First-principles data

- YNi2Ga2C (space group I4/mmm): vdW-DF-C09 electronic DOS in a window of about ±0.2 eV centered on the Fermi energy 0.464 states/eV per atom
- TaN (space group P-62m), +1.5% biaxial strain in the (10-10) plane, other dimensions held: DFT-PBE electronic DOS in a window of about ±0.2 eV centered on the Fermi energy 0.104 states/eV per atom, total energy per atom referenced to zero strain 11.49 meV atom⁻¹, half-trace of the in-plane stress tensor (compression negative) 10.46 GPa
- MnVS4 (space group P-6m2): DFT (LDA) electronic DOS in a window of about ±0.2 eV centered on the Fermi energy 0.728 states/eV per atom, near-EF spin polarization 35.51 %, maximum site-projected spin moment 1.233 μ_B
- dihafnium sulfide (Hf2S) (space group P63/mmc), (11-20) biaxial strain, ε∥ = +1.5%, ε⊥ = 0: PW91 electronic DOS in a window of about ±0.2 eV centered on the Fermi energy 0.438 states/eV per atom
- SrZrZn4Sb4 (space group P2/m), +3% biaxial strain in the (001) plane, other dimensions held: DFT-PBEsol electronic DOS in a window of about ±0.2 eV centered on the Fermi energy 0.510 states/eV per atom
- TaVWN3 (space group Amm2), pressure: 1.5 GPa: DFT-PBEsol electronic DOS in a window of about ±0.2 eV centered on the Fermi energy 0.396 states/eV per atom
- NbTa3 (space group P4/mmm): DFT-PBEsol electronic DOS in a window of about ±0.2 eV centered on the Fermi energy 1.369 states/eV per atom, average Fermi velocity 5.196 10⁵ m/s
- Mo3Ag (space group Pm-3n): DFT-PBE electronic DOS in a window of about ±0.2 eV centered on the Fermi energy 0.754 states/eV per atom
- Ti2SSe2Te (space group P3m1), -1.5% isotropic strain within the (0001) plane: optB88-vdW electronic DOS in a window of about ±0.2 eV centered on the Fermi energy 0.623 states/eV per atom
- cobalt metal (Co) (space group Im-3m): DFT-r2SCAN electronic DOS in a window of about ±0.2 eV centered on the Fermi energy 0.948 states/eV per atom, average Fermi velocity 4.946 10⁵ m/s, near-EF spin polarization -72.35 %, maximum site-projected spin moment 1.951 μ_B; vs experiment: Co (Im-3m): ordered moment 1.7 μB (film, for Co)
- L12 AuAg3: DFT-PBE electronic DOS in a window of about ±0.2 eV centered on the Fermi energy 0.305 states/eV per atom
- LiMg2Ag (space group Fm-3m): vdW-DF-C09 electronic DOS in a window of about ±0.2 eV centered on the Fermi energy 0.335 states/eV per atom, average Fermi velocity 10.51 10⁵ m/s, VRH shear modulus G 28.86 GPa, Young's modulus E in the Hill approximation 72.47 GPa, elastic tensor component C11 67.12 GPa, elastic tensor component C12 40.50 GPa